r2SCAN+SOC gives C1 Mo1 N1 Ti1 in R-3m (on the lattice of TiNbCN) a density of states within about 0.2 eV of the Fermi energy of 0.538 states/eV per atom.
r2SCAN predicts that Mo1 P2 in C2/m (+3% biaxial strain in the (001) plane) has an atomic volume of 15.2 Å³ per atom.
PBEsol gives Au5 Nb1 in Cmmm a min. optical phonon freq. at Γ (imag. as negative) of 62.16 cm-1.
r2SCAN+rVV10 predicts that Ba2IrAuN in P4/mmm has a formation energy from the elements of -0.77 eV per atom.
r2SCAN gives Br2 I3 In1 K4 in C2/m a crystal density of 3.282 g/cm³, an average distance from each atom to its closest neighbor of 3.359 Å, a unit-cell parameter a of 15.39 Å, a lattice parameter b of 6.904 Å, a lattice constant c of 10.90 Å and a lattice angle β of the conventional cell of 134.8 deg.
HSEsol predicts that Ga1 V2 in I4/mmm (on the lattice of V2Al) has a density of states within about 0.2 eV of the Fermi energy of 0.446 states/eV per atom and an average band velocity magnitude at EF of 5.014 10⁵ m/s.
HSE06 predicts that Cu1 Si1 Y1 in P-62m has a formation energy from the elements of -0.69 eV per atom.
HSE06 gives SrCu2Se2 in P-3m1 an atomic volume of 21.4 Å³ per atom.
r2SCAN gives Al4 Nb5 Ti1 W2 in I4mm (+3.6% shear strain between [110] and [001]) (remark: without LO-TO splitting) a top zone-centre optical mode of 339 cm-1.
r2SCAN gives As1 Nb1 Si1 in P4/nmm (-1% biaxial strain in the (110) plane) an out-of-plane strain ε⊥ for the (110) orientation of 0.386 %.
optB88-vdW predicts that Al1 Li2 in C2/m has a density of states within about 0.2 eV of the Fermi energy of 0.302 states/eV per atom.
PBEsol gives B1 Rh1 in P-6m2 (remark: without LO-TO splitting) a top zone-centre optical mode of 530 cm-1.
PBEsol+D3 predicts that Cu1 La2 Li1 O2 S2 in P-4m2 has an atomic volume of 16.1 Å³ per atom.
BEEF-vdW gives Al1 W3 Zr2 in R-3m a theoretical bandgap energy of 0.00 eV.
PBEsol gives Al1 In1 N4 Sc2 in Pm (+1% uniaxial strain along [010]) an εs of 13.3.
When Co1 S1 Sb1 (Pmn21) is measured, the volume is 17.15 Å³/atom (diffraction). SCAN0 predicts that Co1 S1 Sb1 in Pca21 has an atomic volume of 16.4 Å³ per atom.
As measured, Ca3AuN (Pm-3m) has a volume of 22.42 Å³/atom (diffraction). optB88-vdW gives cubic antiperovskite Ca3AuN an atomic volume of 22.0 Å³ per atom.
PBEsol predicts that Ti3MoSi2 in Fmm2 (remark: without LO-TO splitting) has a top zone-centre optical mode of 465 cm-1.
Experimentally, unstrained Se (P3121) has a volume of 26.10 Å³/atom (diffraction). PET-OMAD-S+D3(BJ) (machine-learned potential) gives trigonal Se (-3% biaxial strain in the (0001) plane) (remark: doubtful: it relaxed to a cell whose proportions differ from the given one's by over 8%) an atomic volume of 21.5 Å³ per atom.
r2SCAN predicts that Ge2 Nb1 Sb2 Zr1 in P4mm (-2% biaxial strain in the (001) plane) has an atomic volume of 19.6 Å³ per atom.
PBEsol gives Al1 As3 B2 in I-4m2 an atomic volume of 16.5 Å³ per atom.
r2SCAN gives Mo2 N4 Ru1 Ti1 in P-3m1 a unit-cell parameter a of 2.864 Å, a lattice constant c of 11.11 Å, a crystal density of 8.353 g/cm³ and an average distance from each atom to its closest neighbor of 2.142 Å.
HSE06+D3 predicts that CH4 in C2/c has a min. optical phonon freq. at Γ (imag. as negative) of 48.52 cm-1.
HSE06 predicts that Bi1 Cu1 Li2 S4 in I-42m has an elastic constant C44 of 22.39 GPa, a highest Gamma-point phonon wavenumber of the calculated cell of 376.4 cm-1, an isotropic Poisson ratio (VRH) of 0.305, an isotropic aggregate VP of 4.041 km s⁻¹, a transverse sound velocity vt of the polycrystalline aggregate of 2.139 km s⁻¹ and a Debye temperature from elastic constants of 256.1 K.